Formula & Space group & Case & observed & Method & Volume per atom [Å3/atom] \\
\hline
NbMoS$_{4}$ & P$\bar{6}$m2 & +3% biaxial strain in the (0001) plane & - & PBE+D3(BJ) & 18.9 \\
WS3 & P4/nmm & - & - & DFT (PBEsol) & 29.1 \\
PbFCl & F$\bar{4}$3m & - & PbFCl (P4/nmm): volume = 20.32 Å³/atom (diffraction) & PET-OMat-S (machine-learned potential) & 24.1 \\
Cd$_{2}$HgTe$_{3}$ & I$\bar{4}$m2 & -0.8% biaxial strain in the (001) plane & - & r2SCAN meta-GGA & 35.2 \\
Sr2BiTaO6 & R-3 & - & - & SevenNet-0 (machine-learned potential) & 15.2 \\
Zn$_{3}$S$_{2}$Se & P3m1 & -1.5% biaxial strain in the (0001) plane & - & Stillinger-Weber (force field) & 20.5 \\
niobium indium carbide MAX phase & - & - & - & LAK & 16.4 \\
Mg$_{3}$HgTe$_{4}$ & R3m & - & - & rev-vdW-DF2 & 34.3 \\
HgZnS$_{2}$ & Cm & +1.5% uniaxial strain along [010] & - & DFT-LDA & 21.8 \\
Hf$_{4}$ZrC$_{2}$N$_{3}$ & Imm2 & +0.5% biaxial strain in the (001) plane & - & DFT (PBE) & 12.3 \\
GeSnSSe & R3m & -1% biaxial strain in the (0001) plane & - & PET-OMat-S (machine-learned potential) & 24.5 \\
Ni (nickel) & Fm$\bar{3}$m & -1.5% biaxial strain in the (001) plane & unstrained Ni (Fm-3m): volume = 10.94 Å³/atom (293 K, diffraction) & DFT (PBE) & 10.7 \\
cubic perovskite cesium magnesium fluoride & - & - & - & DFT (PBE) & 15.4 \\
Hf2ZrTiN4 & Cm & +1.5% biaxial strain in the (001) plane & - & PET-MAD-S 1.6 (machine-learned potential) & 11.5 \\
IrNiGeSi & Pmc2$_{1}$ & +2.4% uniaxial strain along [001] & - & DFT-LDA & 13.5 \\
orthorhombic MoTi$_{4}$CN$_{4}$ & Imm2 & ε_[010] = +2.25%, uniaxial & - & SevenNet-0 (machine-learned potential) & 9.9 \\
SnSiO4 & I41md & - & - & DFT (PBEsol) & 10.0 \\
PbSi$_{5}$C$_{3}$Ge$_{3}$ & P3m1 & - & - & PET-MAD-S 1.6 (machine-learned potential) & 15.5 \\
SnGeSeTe & R3m & -1% biaxial strain in the (11-20) plane & - & DFT (PBE) & 27.7 \\
WMo & Cmmm & - & - & DFT (PBE) & 15.9 \\
Cd5S2Se2Te & I-4m2 & +1.5% biaxial strain in the (100) plane & - & DFT (PBEsol) & 28.3 \\
ZrTiPd2Si4 & Pm & -1% biaxial strain in the (100) plane & - & r2SCAN meta-GGA & 15.6 \\
β-scandium & - & - & Sc (P63/mmc): volume = 25.00 Å³/atom (diffraction) & DFT (PBE) & 24.9 \\
In$_{3}$P$_{2}$Sb & F222 & - & - & DFT (PBEsol) & 28.7 \\
Ba$_{3}$ZrHf$_{2}$O$_{9}$ & P4/mmm & - & - & PET-OMat-S (machine-learned potential) & 14.9 \\
CdMnSSe & Cm & -1% biaxial strain in the (001) plane & - & DFT (PBEsol) & 24.3 \\
matlockite-type BaFCl & P4/nmm & - & volume = 23.56 Å³/atom (diffraction) & AM05 & 23.2 \\
Cd$_{3}$TeS$_{2}$ & Cmc2$_{1}$ & +3.6% uniaxial strain along [100] & - & DFT-LDA & 27.3 \\
Ga$_{2}$Al$_{2}$PSb$_{3}$ & Pm & - & - & MACE-MPA-0 (machine-learned potential) & 27.5 \\
Ti$_{3}$SnO$_{8}$ & Immm & - & - & r2SCAN meta-GGA & 10.8 \\
Li$_{2}$TaNbO$_{6}$ & R3 & - & - & SevenNet-l3i5+D3(BJ) (machine-learned potential) & 10.7 \\
Ta2NbWC4 & R3m & - & - & PET-MAD-S 1.6 (machine-learned potential) & 11.0 \\